DFT results

Within DFT-PBEsol, AlCaSi(100) surface in I4_1md (12.6 Å film) is found to have a DOS near EF (about ±0.2 eV) of 0.409 states/eV per atom.
Au2SbSr2 in C2/m was studied in HSEsol, where its DOS near EF (about ±0.4 eV) equals 0.390 states/eV per atom.
Au3In3S3SeTe2 in Cm was studied in DFT-HSE06, where its calculated energy gap equals 0.00 eV.
Within r2SCAN+D3(BJ)-ATM, Mg3Pd2RhY3(10-10) surface in P-62m (19.0 Å film) is found to have a surface energy σ of 1.33 J m-2.
AuCu in Pm-3m was studied in MACE-MPA-0 (machine-learned potential), where its ΔHf equals -0.04 eV per atom. When AuCu (P4/mmm) is measured, the formation enthalpy is -18 kJ/mol, or -0.093 eV/atom (320 K).
Within DFT-PBEsol, ordered Cd0.2Zn0.8S0.8Se0.2(100) surface in I-4m2 (7.8 Å film) is found to have a calculated minimum direct energy gap of 1.978 eV.
An ultrathin sheet of AsSbTe3 in Pnma (3 layers) was studied in DFT (LDA), where its valence band maximum below the vacuum level equals 4.95 eV.
Within vdW-DF-cx, the (11-20) surface of La4N2O in R-3m (9.1 Å film) is found to have a work function of 1.31 eV.
Ca2IrO6Ru in C2/m was studied in DFT-r2SCAN (remark: doubtful: two programs disagree under PBEsol), where its extinction coefficient at 193 nm equals 1.494.
Within DFT-r2SCAN, a neutral phosphorus vacancy defect (next to 2 Al and 2 In) in ordered In0.8Al0.2P0.6As0.4 in Imm2 (30-atom cell) (remark: doubtful: the moment doesn't fit the electron count, so bands are partly filled on this k-mesh) is found to have a net magnetic moment of the simulation cell (spin only) of 0.556 μ_B and a largest single-site spin moment (m_max) of 0.110 μ_B.
AgBi2Pt(11-20) surface in P-3m1 (8.9 Å film) was studied in DFT-r2SCAN, where its ⟨dNN⟩ equals 2.781 Å, its vertical distance between the film's topmost and bottommost nuclei equals 6.857 Å and its minimum distance between any two atoms equals 2.733 Å.
A neutral scandium-on-zirconium antisite defect in Ga2Pd4ScZr in P-6m2 (32-atom cell, from the pure elements) was studied in DFT-PBEsol, where its ΔEf equals -0.32 eV.